PdPt<sub>5</sub>GeSi<sub>5</sub> in Pm, no. 6
functional: MACE-MPA-0 (machine-learned potential)
formation energy: -0.55 eV atom⁻¹

alpha-mercury(II) iodide
functional: PBE+D3(BJ)
atomic volume: 40.0 Å^3/atom
measured: volume = 39.46 Å³/atom (diffraction)

O1-NiO2 in P-3m1
functional: PBE+D3(BJ)
atomic volume: 10.1 Å^3/atom

TiPdSi2 in P21/m, +2.4% shear strain between [001] and [010]
functional: GGA-PBEsol
electronic DOS in a window of about ±0.2 eV centered on the Fermi energy: 0.333 states/eV per atom
strain energy per atom: 2.180 meV atom⁻¹
shear component of the stress tensor: 1.987 GPa

Mg<sub>5</sub>Zn<sub>2</sub>O<sub>7</sub> in C2/m, no. 12
functional: MACE-MPA-0+D3(BJ) (machine-learned potential)
remark: without LO-TO splitting
highest phonon wavenumber at q = 0 (without LO–TO splitting): 573 cm^-1

DyTaO4 in P2/c
functional: MACE-MPA-0 (machine-learned potential)
remark: not the ground state
bulk modulus: 139 GPa

TaSe2, sheet, -2% biaxial strain in its plane
functional: GGA-PBE
electronic DOS in a window of about ±0.2 eV centered on the Fermi energy: 0.833 states/eV per atom
strain energy per atom: 11.73 meV atom⁻¹
mean in-plane 2D stress (positive = tensile): -2.771 N/m

Mg<sub>5</sub>LaY<sub>4</sub> in P4/mmm, no. 123, uniaxial strain ∥ [100]: -1%
functional: GGA-PBE
c-axis lattice parameter: 19.39 angstrom
crystal density: 3.639 g/cm3
mean nearest-neighbor separation: 3.302 angstrom
shortest center-to-vertex distance in the La coordination polyhedron: 3.434 angstrom
longest La bond length in the first coordination shell: 4.010 angstrom
⟨ε<sub>⊥</sub>⟩: 0.418 %

CaBe<sub>2</sub>CS in P3m1, no. 156
functional: GGA-PBE
wavenumber of the lowest-lying optical phonon at the Brillouin zone centre (negative if imaginary): 174.6 cm^-1
mean high-frequency relative permittivity: 7.292

CdHg3S4 in P3m1
functional: PET-MAD-S 1.6 (machine-learned potential)
formation energy: -0.38 eV atom⁻¹

YLuSi2O7 in C2
functional: MACE-MPA-0+D3(BJ) (machine-learned potential)
remark: without LO-TO splitting
highest phonon wavenumber at q = 0 (without LO–TO splitting): 1051 cm^-1

Mg3PbF8 in Pm-3m
functional: PBE0@PBE
theoretical band gap: 6.30 eV

AgCrTe2 in R3m
functional: SevenNet-l3i5 (machine-learned potential)
wavenumber of the lowest-lying optical phonon at the Brillouin zone centre (negative if imaginary): 55.61 cm^-1

IGZO in R3m, no. 160
functional: GGA-PBEsol
remark: doubtful
direction-averaged hole mass m<sub>h</sub> (harmonic mean): 1.007 m0

MoAg in Cmmm, +2% biaxial strain in the (100) plane, other dimensions held
functional: MACE-MPA-0 (machine-learned potential)
wavenumber of the lowest-lying optical phonon at the Brillouin zone centre (negative if imaginary): 70.88 cm^-1

PbMnCl<sub>2</sub>I<sub>2</sub>, atomically thin sheet, biaxially strained in plane by +4.8%
functional: revPBE
net magnetic moment μ: 0.83 μ_B/atom

ordered BaCd<sub>0.5</sub>Hg<sub>0.5</sub>S<sub>2</sub> in Pmn2<sub>1</sub>, no. 31
functional: MACE-MPA-0 (machine-learned potential)
arithmetic mean of the Voigt and Reuss shear moduli: 16.80 GPa
Young's modulus E in the Hill approximation: 43.11 GPa
Poisson's ratio (Voigt–Reuss–Hill average): 0.283
polycrystalline P-wave velocity: 3.279 km/s
speed of sound (shear waves, polycrystal): 1.804 km/s
Debye temperature (elastic): 195.3 K

ordered Cd<sub>0.5</sub>Hg<sub>0.5</sub>S in P-4m2, no. 115, -2.25% (001) biaxial strain, out-of-plane dimension fixed
functional: MACE-MPA-0 (machine-learned potential)
strain energy per atom: 9.422 meV atom⁻¹
avg. in-plane stress (+ = tension): -2.642 GPa

Bi4SSeTe4 in C2/m
functional: PBE+D3(BJ)
formation energy: -0.31 eV atom⁻¹

α-BeI2 in Ibam, +0.8% uniaxial strain along [001]
functional: MACE-MPA-0+D3(BJ) (machine-learned potential)
strain energy per atom: 0.217 meV atom⁻¹
σ (uniaxial, tension positive): 0.255 GPa

ordered ScTa<sub>0.5</sub>Nb<sub>0.5</sub>O<sub>4</sub> in I-4, no. 82, (001) biaxial strain, ε = -2%
functional: r2SCAN+D3(BJ)-ATM
direction-averaged hole mass m<sub>h</sub> (harmonic mean): 1.680 m0

zirconium trichloride in P6<sub>3</sub>/mcm, no. 193, +1.5% axial strain along [1-100] at fixed cross-section
functional: PBE+D3(BJ)
strain energy per atom: 0.162 meV atom⁻¹
σ (uniaxial, tension positive): 0.297 GPa

Sr2Ga3Al5 in P2, at 2 GPa
functional: r²SCAN
electronic DOS in a window of about ±0.2 eV centered on the Fermi energy: 0.209 states/eV per atom

Cu4VMn3O8 in C2/m
functional: PBE+U
formation energy: -1.48 eV atom⁻¹

Ag<sub>6</sub>ZnSi in Pmm2, no. 25
functional: PET-OMat-S (machine-learned potential)
wavenumber of the lowest-lying optical phonon at the Brillouin zone centre (negative if imaginary): 39.53 cm^-1

GaBP<sub>2</sub> in R3m, no. 160, uniaxial strain ∥ [0001]: +0.5%
functional: GGA-PBEsol
a: 3.506 angstrom
c-axis lattice parameter: 17.67 angstrom
crystal density: 3.774 g/cm3
mean nearest-neighbor separation: 2.071 angstrom
shortest center-to-vertex distance in the B coordination polyhedron: 1.962 angstrom
longest B bond length in the first coordination shell: 2.113 angstrom

AgIn<sub>4</sub>AuSn<sub>4</sub> in C2, no. 5, (010) biaxial strain, ε = +1.6%
functional: GGA-PBEsol
longest Ag bond length in the first coordination shell: 2.890 angstrom
out-of-plane strain ε<sub>⊥</sub> for the (010) orientation: -2.291 %

NaCl-type gallium(III) arsenide
functional: MACE-MPA-0 (machine-learned potential)
bulk modulus: 74 GPa
measured: GaAs (cubic, F-43m): bulk modulus = 75 GPa

CoFe in Cmmm, no. 65, (001) biaxial strain, ε = -1%
functional: GGA-PBEsol
atomic volume: 10.9 Å^3/atom
measured: unstrained CoFe (Pm-3m): volume = 11.66 Å³/atom (diffraction)

α-lithium gallium oxide, uniaxial strain ∥ [0001]: -0.5%
functional: PET-OMat-S (machine-learned potential)
remark: without LO-TO splitting
highest phonon wavenumber at q = 0 (without LO–TO splitting): 560 cm^-1

yttrium indium aluminum arsenide YInAlAs3 in I4mm
functional: GGA-PBE
DOS at E<sub>F</sub>: 0.452 states/eV per atom

Cu<sub>2</sub>Ti<sub>3</sub>TeP<sub>6</sub>O<sub>24</sub> in R3, no. 146, +3% (0001) biaxial strain, out-of-plane dimension fixed
functional: r²SCAN
mean nearest-neighbor separation: 1.630 angstrom
shortest center-to-vertex distance in the Cu coordination polyhedron: 2.229 angstrom
longest Cu bond length in the first coordination shell: 2.546 angstrom